## HfScAg8 [P4/m, tetragonal]
MACE-MPA-0 (machine-learned potential) results
volume: 18 Å³ per atom

## SrRuP [P4/nmm, tetragonal], -2.4% (001) biaxial strain, out-of-plane dimension fixed
PBEsol results
density of states within about 0.2 eV of the Fermi level: 0.587 states/eV per atom
energy relative to the unstrained cell: 16.74 meV/atom
mean in-plane stress, positive in tension: -4.956 GPa

## TaAg2Al3 [P4mm]
r²SCAN results
remark: without LO-TO splitting
highest zone-center phonon: 300 cm⁻¹

## Ti3Si [Pm-3n, cubic]
SevenNet-0 (machine-learned potential) results
formation energy: -0.5 eV per atom

## PdPtSn4 [P4/mmm, tetragonal]
MACE-MPA-0 (machine-learned potential) results
shear modulus (Hill average): 21.14 GPa
Young's modulus (Hill average): 58.13 GPa
elastic constant C11: 105.2 GPa
elastic constant C12: 73.46 GPa
elastic constant C13: 55.16 GPa
elastic constant C33: 120.2 GPa

## MnCu [P4/mmm]
LDA results
density of states within about 0.4 eV of the Fermi level: 0.767 states/eV per atom
largest spin moment on one atom: 3.109 μB

## Co3Zn [P4/mmm]
SCAN+rVV10 results
density of states within about 0.2 eV of the Fermi level: 0.490 states/eV per atom
mean Fermi velocity: 4.663 10⁵ m/s
spin polarisation near the Fermi level: -47.14 %
largest spin moment on one atom: 1.871 μB

## LiGaSn2O6 [R3, rhombohedral]
SevenNet-0+D3(BJ) (machine-learned potential) results
bulk modulus: 143 GPa

## TaAu5 [C2/m, monoclinic], external pressure of 12 GPa
PBEsol results
lowest optical phonon at the zone centre (negative if imaginary): 56.64 cm⁻¹

## GaAl4BP6 [Cm, monoclinic]
PBEsol results
bulk modulus: 93 GPa

## Cd4MgSeTe4 [R3m]
AM05 results
remark: doubtful: it includes the strain energy of another functional's geometry
formation energy: -0.5 eV per atom

## In2AlGaS4 [Cm, monoclinic], +1% (010) biaxial strain, out-of-plane dimension fixed
r²SCAN results
energy relative to the unstrained cell: 1.196 meV/atom
mean in-plane stress, positive in tension: 0.780 GPa

## ScSeF [P63/mmc, hexagonal]
HSE06 results
theoretical smallest direct gap: 1.999 eV

## Au2HgSiS3Te [Cm], +1.5% biaxial strain in the (001) plane
HSE06 results
volume: 27 Å³ per atom

## Y2SiGeO7 [P21/m, monoclinic]
PBEsol results
mean electronic relative permittivity: 3.510
long-wavelength refractive index (mean over directions): 1.873

## beta-HfNCl
HSE06 results
theoretical smallest direct gap: 3.605 eV
experiment: smallest direct gap = 4.0 eV (powder, optical spectroscopy)

## KNaRbIrH6 [F-43m, cubic]
r²SCAN+SOC results
formation energy: -0.4 eV per atom

## WAl3 [Pm-3m]
LDA results
density of states within about 0.2 eV of the Fermi level: 0.771 states/eV per atom
mean Fermi velocity: 4.101 10⁵ m/s

## Mg3ZnS4 [P-43m]
PBEsol results
lowest optical phonon at the zone centre (negative if imaginary): 102.6 cm⁻¹
mean electronic relative permittivity: 4.577
long-wavelength refractive index (mean over directions): 2.139
birefringence (extraordinary less ordinary index): 0.000

## Fr3AtI2Br3Cl3 [Cm, monoclinic]
r²SCAN results
volume: 40 Å³ per atom

## InAuSn [I4/mmm]
HSE06 results
density of states within about 0.2 eV of the Fermi level: 0.403 states/eV per atom

## SrCu2Si2 [Fmmm, orthorhombic]
PBEsol results
bulk modulus: 95 GPa

## RbInO2 [R-3m, rhombohedral], in the unit cell of KInO2
PBEsol results
lowest optical phonon at the zone centre (negative if imaginary): 97.03 cm⁻¹
mean electronic relative permittivity: 4.149
long-wavelength refractive index (mean over directions): 2.037
birefringence (extraordinary less ordinary index): -0.140

## KInRuH6 [P312, trigonal]
PBEsol results
lowest optical phonon at the zone centre (negative if imaginary): 68.61 cm⁻¹

## YZn3Co2 [Cmmm]
HSE06 results
theoretical band gap: 0.0 eV

## ZrNiCuAl [F-43m, cubic]
PBEsol results
volume: 14 Å³ per atom

## AlBP2 [Pmn21, orthorhombic], under uniaxial strain of +0.75% in the [100] direction
LC-ωPBE results
theoretical smallest direct gap: 6.026 eV

## AgZnCl3 [Cmc21, orthorhombic]
RS-DDH results
theoretical band gap: 5.0 eV

## MgPtO3 [Cmcm, orthorhombic]
PBEsol results
formation energy: -1.4 eV per atom

## VRhZn [P4/nmm, tetragonal], -1% (001) biaxial strain
HSE06 results
remark: doubtful: the average over energy may be far from the value at the Fermi level itself, and can even change the other way
density of states within about 0.2 eV of the Fermi level: 0.298 states/eV per atom

## AgAl3 [Cmcm, orthorhombic]
PET-OMAD-S (machine-learned potential) results
volume: 16 Å³ per atom

## CdSn3Se4 [P4/mmm], +3% shear strain between [100] and [001]
PBEsol results
lowest optical phonon at the zone centre (negative if imaginary): 21.42 cm⁻¹